tetragonal GeSi$_3$ in P$\bar{4}$m2, #115, ε$_{biax}$ = +1.2% in the (100) plane / PET-OMAD-S (machine-learned potential) (remark: without LO-TO splitting) / highest-frequency Γ mode without LO–TO splitting 476 cm⁻¹ [experimental value: Si0.75Ge0.25 (diamond-type random alloy, Fd-3m): highest zone-centre phonon = 502 cm⁻¹ (film, 300 K, Raman scattering)]
GaAl3Sb4 in Amm2 / PBE (remark: without LO-TO splitting) / highest-frequency Γ mode without LO–TO splitting 326 cm⁻¹